| compound | symmetry | system | method | remark | result | experiment |
|---|---|---|---|---|---|---|
| TaMo3CN | Imm2 | (100) surface, 4.3 Å film | DFT-r2SCAN | - | work function 4.05 eV | - |
| Cu$_4$MnTe$_4$ (001) surface | I$\bar{4}$2m | 5.9 Å film | PBEsol+SOC | - | net magnetization 0.37 Bohr magnetons per atom | - |
| Zr3Ti2S10 | C2/m | sheet, 1 layer | rVV10 | - | orientationally averaged effective hole mass (harmonic average) 0.230 m_0 | - |
| CrSn2 | Fddd | - | PET-OMat-S (machine-learned potential) | not the ground state; doubtful: it relaxed to a cell whose proportions differ from the given one's by over 8% | V/N 21.0 Å3/atom | - |
| Mg5Zn | P4/mmm | (110) surface, 6.7 Å film | DFT-PBEsol | - | near-Fermi-level density of states (DOS, window half-width ≈ 0.2 eV) 0.492 states/eV per atom | - |
| NbPd | - | slab model of the (100) surface, about 9 Å thick (on the ordered crystal's own axes) | DFT (LDA) | - | work function 4.73 eV | - |
| Fe$_2$NiGa inverse Heusler alloy | - | - | DFT-r2SCAN | - | cell parameter a 5.721 angstrom; theoretical density 8.519 g/cm^3; mean nearest-neighbor separation 2.477 angstrom; shortest nearest-neighbor distance 2.477 angstrom | a = 5.776 Å (inverse Heusler, Hg2CuTi type, XRD refinement) |
| ZnIn$_2$GeN$_4$ (100) surface | I$\bar{4}$2m | 9.5 Å film | HISS | - | conduction band minimum below the vacuum level 5.96 eV | - |
| MgHfN$_2$ | I4$_1$/amd | substitutional Au impurity at the Mg site, 1 in 8 | DFT-PBEsol | doubtful | net spin magnetic moment per cell 0.372 μ_B; highest spin moment of any atom 0.130 μ_B | - |
| kotulskite (PdTe) | - | (10$\bar{1}$0) surface plane, 7.2 Å film | DFT-r2SCAN | - | work function 4.87 eV | - |
| Y5S7 | C2/m | Se substituting for S (site 2 of 4), 1 in 21 | MACE-MPA-0 (machine-learned potential) | - | ΔE$_{sub}$ 0.47 eV | - |
| Y$_5$PtAu$_4$ | P4/mmm | - | DFT (LDA) | - | near-Fermi-level density of states (DOS, window half-width ≈ 0.2 eV) 0.624 states/eV per atom | - |
| CoPdNi | C2/m | - | PBEsol+DMFT | - | largest paramagnetic-state d-shell local moment at long times 1.524 μ_B; maximum equal-time d-shell moment 1.857 μ_B; m*/m$_{band}$ 3.552 | - |
| HfTiN$_2$ | I4$_1$/amd | neutral missing Hf atom, 32-atom cell | DFT-PBEsol | - | near-Fermi-level density of states (DOS, window half-width ≈ 0.4 eV) 0.366 states/eV per atom | - |
| Pd$_5$Zn$_2$Si (100) surface | Pbam | 8.1 Å film | HSE12s | - | calculated bandgap 0.00 eV | - |
| Ca$_2$CdAs$_2$ (010) surface | Cmc2$_1$ | 16.2 Å film | DFT-HSE06 | - | specific surface energy 0.78 J m-2 | - |
| La$_2$NiSb (010) surface | Pnma | 9.0 Å film | DFT-PBEsol | - | near-Fermi-level density of states (DOS, window half-width ≈ 0.2 eV) 0.948 states/eV per atom | - |
| 8H-SiC | P6$_3$mc | substitutional In impurity at the Si site (site 3 of 4), 3.12% In | DFT-HSE06 | - | calculated largest energy gap near the Fermi level 1.809 eV; calculated E$_{LUMO}$ − E$_{HOMO}$ 0.000 eV | undoped SiC (8H, P63mc): band gap = 2.86 eV (indirect, exciton gap) |
| Hf$_2$TaS$_4$Te$_2$ | P3m1 | substitutional Se impurity at the Te site (next to 3 Ta), 1 in 8 | DFT (LDA) | - | near-Fermi-level density of states (DOS, window half-width ≈ 0.4 eV) 0.362 states/eV per atom | - |
| CrVO4-type PVO4 | Cmcm | neutral P vacancy, 36-atom cell | DFT-r2SCAN | not the ground state | mean radial displacement of the defect's first coordination shell (positive outward) 0.225 angstrom; largest atomic shift in the host crystal 0.274 angstrom | - |
| Y$_2$Pd$_6$Si | R$\bar{3}$m | - | PET-MAD-S 1.6 (machine-learned potential) | - | compression modulus 135 GPa | - |
| HfTiSnSe$_6$ | Cm | - | rev-vdW-DF2 | - | E$_{form}$ -0.90 eV per atom | - |
| RuB2 | Pmmn | (100) surface, 5.7 Å film | MACE-MPA-0 (machine-learned potential) | - | specific surface energy 2.34 J m-2 | - |
| TaCo3 | I4/mmm | (100) surface, 5.4 Å film | DFT-r2SCAN | - | net magnetization 1.01 Bohr magnetons per atom | - |
| ZrTi3Co2Ni2Ge4 | Pm | - | DFT-r2SCAN | - | V/N 14.1 Å3/atom | - |
| hexagonal Gd$_2$O$_3$ | - | substitutional Ti impurity at the Gd site, 1 in 12 | DFT-r2SCAN | - | net spin magnetic moment per cell 78 μ_B; highest spin moment of any atom 6.772 μ_B | - |
| Ti$_2$CuAl$_3$ | P3m1 | neutral Al on the Ti site (next to 3 Al, 3 Cu and 6 Ti), 24-atom cell | OFR2 | - | near-Fermi-level density of states (DOS, window half-width ≈ 0.4 eV) 0.689 states/eV per atom | - |
| CaPdBi | - | slab model of the (100) surface, about 11 Å thick (on the ordered crystal's own axes), with Zn for the outermost Bi | HSE12 | - | calculated bandgap 0.00 eV | - |
| LaAuZn$_2$ | Cmcm | - | BEEF-vdW | doubtful: it includes the strain energy of another functional's geometry | E$_{form}$ -0.52 eV per atom | - |
| bcc V | - | substitutional Y, 1 in 32 | DFT-PBEsol | - | near-Fermi-level density of states (DOS, window half-width ≈ 0.4 eV) 1.569 states/eV per atom | - |
| HfTaNb | P3m1 | neutral missing Nb atom, 27-atom cell, from the pure elements | DFT-PBEsol | - | energy of formation 2.23 eV | - |
| As$_5$P | Aem2 | two-dimensional (2D) nanosheet, 2 layers | HSEsol | - | calculated bandgap 0.68 eV | - |